Computed values

- chalcopyrite InAgSe2 in I-42d, #122: HSE06 volume per atom 28.3 Å³/atom [experimental value: volume 27.27 Å³/atom (diffraction)]
- Rh2Pt in I4/mmm, #139: PET-MAD-S 1.6 (machine-learned potential) volume per atom 14.3 Å³/atom
- Al3BSb4 in Pmm2, #25: SCAN volume per atom 26.3 Å³/atom
- HfSr2S4 in Pbam, #55, ε_[010] = +0.5%, uniaxial: PET-OMAD-S (machine-learned potential) volume per atom 24.1 Å³/atom
- GaYSi2O7 in C2, #5: LDA volume per atom 11.0 Å³/atom
- AcSBr in P4/nmm, #129, ε_[001] = -1.2%, uniaxial: HSE06 volume per atom 31.6 Å³/atom
- PdAg in P-6m2: SevenNet-0 (machine-learned potential) volume per atom 16.6 Å³/atom
- L12 Pd3Ti: PBEsol volume per atom 14.5 Å³/atom [experimental value: volume 13.94 Å³/atom (diffraction)]